{"formula": "NaGe5", "sg": "P-421m", "case": "+2% uniaxial strain along [110]", "xc": "DFT (LDA)", "DOS within ~0.4 eV of EF [states/eV per atom]": 0.204, "uniaxial stress (tension positive) [GPa]": 2.505}
{"formula": "Fe2CoPd2Ni3", "sg": "C2/m", "xc": "EAM (force field)", "remark": "without LO-TO splitting", "highest-frequency Γ mode without LO–TO splitting [1/cm]": 286}
{"formula": "CdScS2Cl", "sg": "P2/m", "case": "on the lattice of CdGaS2Cl", "xc": "DFT (PBEsol)", "calculated smallest direct gap [eV]": 0.906}
{"formula": "In2GaAlO6", "sg": "Cm", "case": "(001) plane strained biaxially by +2%", "xc": "DFT (LDA)", "calculated bandgap energy [eV]": 1.29}
{"formula": "Rb4PtPdC4", "sg": "P-3m1", "case": "(0001) plane strained biaxially by +1.5%", "xc": "r2SCAN+rVV10", "calculated bandgap energy [eV]": 1.35}
{"formula": "In3Ga3As5Sb", "sg": "Cm", "case": "uniaxial strain ∥ [010]: +2.25%", "xc": "PET-MAD-S 1.6 (machine-learned potential)", "ΔE vs. the undeformed cell [meV/atom]": 3.121, "uniaxial stress (tension positive) [GPa]": 1.714}
{"formula": "TiSnS2Se2", "case": "isolated sheet", "xc": "PBEsol+SOC", "remark": "doubtful", "work function Φ [eV]": 5.89}
{"formula": "Sn3S2Se4", "sg": "P-3m1", "case": "ordering with P-3m1 symmetry, 17% of pairs unlike", "xc": "hybrid DFT (HSE06)", "remark": "doubtful: it includes the strain energy of another functional's geometry", "energy difference ΔE with respect to the P3m1 ordered configuration [meV/atom]": 0.197}
{"formula": "LiCaGaAs2", "sg": "P3m1", "case": "(0001) plane strained biaxially by -3.6%", "xc": "DFT (PBE)", "ΔE vs. the undeformed cell [meV/atom]": 20.80, "average of the two in-plane principal stresses (tension taken as positive) [GPa]": -4.455}
{"formula": "LaNi2B2C", "sg": "I4/mmm", "xc": "DFT (PBEsol)", "cell volume per atom [A^3/atom]": 11.4}
{"formula": "TiCoNi2Al4", "sg": "Pm", "xc": "DFT (PBEsol)", "d_avg (Al site to first-shell neighbours) [angstrom]": 2.661}
{"formula": "Sr2CuO2Br", "sg": "R-3m", "experiment": "volume 22.21 Å³/atom (diffraction)", "xc": "DFT (PBEsol)", "cell volume per atom [A^3/atom]": 21.8}
{"formula": "tetragonal HfO2", "case": "(001) plane strained biaxially by -3%", "experiment": "unstrained HfO2 (monoclinic, P21/c): band gap 5.7 eV", "xc": "GW (G0W0 from PBE)", "calculated bandgap energy [eV]": 6.28}
{"formula": "TiW", "sg": "Cmmm", "xc": "EAM (force field)", "softest optical mode frequency at q = 0 (negative if unstable) [1/cm]": 99.47}
{"formula": "ordered In0.25Al0.75N", "sg": "Cm", "case": "uniaxial strain ∥ [010]: +3%, transverse dimensions constant", "xc": "DFT (PBEsol)", "hole effective mass mh* harmonically averaged over directions [mₑ]": 1.329, "ΔE vs. the undeformed cell [meV/atom]": 9.807, "uniaxial stress (tension positive) [GPa]": 8.989}
{"formula": "α-quartz SiO2", "experiment": "SiO2 (P42/mnm): optical gap 8.75 eV (single crystal, 290 K, optical absorption threshold)", "xc": "DFT (LDA)", "calculated smallest direct gap [eV]": 6.043}
{"formula": "ScInO3", "sg": "P63/mmc", "case": "+3% biaxial strain in the (10-10) plane", "xc": "DFT (PBEsol)", "c-axis lattice parameter [angstrom]": 12.91, "density [g/cm^3]": 5.242, "avg. NN distance rNN [angstrom]": 2.092, "minimum first-shell coordination distance d_min of In [angstrom]": 2.199, "longest In–neighbour distance in the first coordination sphere [angstrom]": 2.280, "relative change in the (10-10) interplanar spacing [%]": -2.925}
{"formula": "RuCoNiSi6", "sg": "P3m1", "xc": "PW91", "DOS within ~0.2 eV of EF [states/eV per atom]": 0.363}
{"formula": "TaMoCN", "sg": "P3m1", "xc": "DFT (PBE)", "a [angstrom]": 2.934, "c-axis lattice parameter [angstrom]": 5.784, "density [g/cm^3]": 11.66, "avg. NN distance rNN [angstrom]": 2.199}
{"formula": "IrRhCo2", "sg": "R-3m", "xc": "MACE-MPA-0 (machine-learned potential)", "cell volume per atom [A^3/atom]": 13.0}
{"formula": "MnFePt6", "sg": "P4/mmm", "xc": "DFT (r2SCAN)", "DOS within ~0.2 eV of EF [states/eV per atom]": 0.538, "spin polarisation near the Fermi level [%]": 10.39, "maximum local spin moment [μB]": 4.198}
{"formula": "HfSi5N8", "sg": "I-4", "case": "uniaxial strain ∥ [001]: -0.8%", "xc": "DFT (PBEsol)", "average lateral strain [%]": 0.272}
{"formula": "AgS", "sg": "F-43m", "xc": "DFT (r2SCAN)", "remark": "doubtful: it includes the strain energy of another functional's geometry", "heat of formation [eV atom⁻¹]": 0.11}
{"formula": "CoCuAl2", "sg": "P4/mmm", "xc": "DFT (PBE)", "second-order elastic constant C13 [GPa]": 125.6, "second-order elastic constant C33 [GPa]": 203.8, "second-order elastic constant C44 [GPa]": 116.1, "VRH Poisson's ratio": 0.314, "vL (polycrystal) [km s⁻¹]": 6.308, "transverse sound velocity vt of the polycrystalline aggregate [km s⁻¹]": 3.285}